Computed values

| Formula | Symmetry | System | Theory | Remark | Result | measured |
|---|---|---|---|---|---|---|
| BaPtSnSi2 | I4mm | - | SevenNet-0 (machine-learned potential) | - | bulk modulus K 62 GPa | - |
| V5Al | P4/mmm | - | r2SCAN | - | V/N 13.6 Å³/atom | - |
| ScPtNiCu | Pmmm | - | mBEEF | - | V/N 13.9 Å³/atom | - |
| rhombohedral ZrSn2S6 | No. 148 | - | SCAN+rVV10 | - | hole eff. mass (directional harmonic avg.) 0.721 m_e | - |
| LaLu2In3 | P4/mmm | - | HSE06 | - | heat of formation -0.54 eV/atom | - |
| kesterite MgCu2SnSe4 | - | - | MS0 | - | V/N 23.9 Å³/atom | - |
| Mg2Zn2SnWO8 | C2/m | - | HSE12 | doubtful | calculated lowest direct band-gap energy E_dir 1.745 eV | - |
| tetragonal Y2ZnAlC | No. 123 | - | PET-OMat-S (machine-learned potential) | - | second-order elastic constant C44 58.71 GPa; ν (Hill average) 0.211; longitudinal acoustic velocity (polycrystalline average) 5.941 km s⁻¹; isotropic aggregate V_S 3.596 km s⁻¹; Debye characteristic temperature from elastic data 439.9 K | - |
| Ba2ScHfO6 | Fm-3m | - | WC | - | density of electronic states g(E) within roughly 0.2 eV on either side of the Fermi level 0.742 states/eV per atom | - |
| tetragonal Ti5CuAl4 | No. 123 | - | EAM (force field) | - | second-order elastic constant C44 33.44 GPa; ν (Hill average) 0.348; longitudinal acoustic velocity (polycrystalline average) 5.213 km s⁻¹; isotropic aggregate V_S 2.515 km s⁻¹; Debye characteristic temperature from elastic data 328.4 K | - |
| orthorhombic In2Al2AsSb3 | No. 25 | - | TM | - | V/N 29.8 Å³/atom | - |
| Ca2Au2PAs | P3m1 | at 4 GPa | r2SCAN | - | V/N 20.5 Å³/atom | - |
| hexagonal Ti4CuInN2 | No. 187 | - | r2SCAN | - | e-ph resistivity at 300 K (I ∥ ab) 49.59 uOhm cm; phonon contribution to the c-axis resistivity at 300 K 117.7 uOhm cm; e-ph coupling constant 0.595; mean free path of electrons at 300 K 3.552 nm | - |
| orthorhombic Ba2SrAu | No. 38 | - | PBEsol | - | bulk modulus K 17 GPa | - |
| cubic Sr2YAuO6 | No. 225 | - | r2SCAN | - | lowest optical-branch frequency at the BZ center (negative for an imaginary mode) -160.9 cm^-1; mean clamped-ion dielectric constant 4.898; directionally averaged long-wavelength refractive index 2.213; signed birefringence (n_ε − n_ω) 0.000 | - |
| tetragonal Zr2RuIn | No. 123 | under 8 GPa pressure | PBEsol | without LO-TO splitting | top zone-centre optical mode 223 cm^-1 | - |
| rhombohedral Ba2AuAs | No. 166 | - | PBEsol | - | isotropic aggregate V_S 1.464 km s⁻¹; Debye characteristic temperature from elastic data 147.6 K | - |
| tetragonal tantalum tetrafluoride | No. 139 | under biaxial strain of -3% in the (001) plane, other dimensions fixed | r2SCAN+D3(BJ) | - | density of electronic states g(E) within roughly 0.2 eV on either side of the Fermi level 0.513 states/eV per atom; strain-induced change in total energy 27.61 meV/atom; average in-plane normal stress (+ tensile, − compressive) -11.99 GPa | - |
| rhombohedral barium bismuthate | No. 148 | under biaxial strain of +2.25% in the (11-20) plane, other dimensions fixed | PBEsol | doubtful: the cells may differ in a second way, such as a distortion that only some of them made, so their differences needn't come from the stated change; without LO-TO splitting | top zone-centre optical mode 444 cm^-1 | unstrained BaBiO3 (breathing-distorted perovskite, C2/m): highest zone-centre phonon 565 cm⁻¹ (Raman scattering) |
| Lu3AlC2F4 | Cm | - | r2SCAN | - | lowest optical-branch frequency at the BZ center (negative for an imaginary mode) -188.4 cm^-1; mean clamped-ion dielectric constant 5.353; directionally averaged long-wavelength refractive index 2.314 | - |
| rhombohedral GaGeAs | No. 166 | - | MACE-MPA-0 (machine-learned potential) | - | Voigt–Reuss–Hill shear modulus 27.54 GPa; VRH-averaged elastic modulus E 71.78 GPa; second-order elastic constant C11 98.10 GPa; second-order elastic constant C12 41.14 GPa; second-order elastic constant C13 35.02 GPa; second-order elastic constant C33 131.6 GPa | - |
| trigonal CaMn2O8 | No. 164 | - | r2SCAN+D3(BJ) | doubtful | hole eff. mass (directional harmonic avg.) 2.864 m_e | - |
| orthorhombic TiRuNiZn | No. 47 | - | HISS | - | calculated E_gap 0.00 eV | - |
| cubic InB3N4 | No. 215 | - | r2SCAN | - | lattice constant a 4.012 Å; ρ_calc 5.228 g/cm³; mean nearest-neighbor separation 1.711 Å; d_min(N–first shell) 1.674 Å; maximum first-shell N–neighbour separation r_max 1.674 Å | - |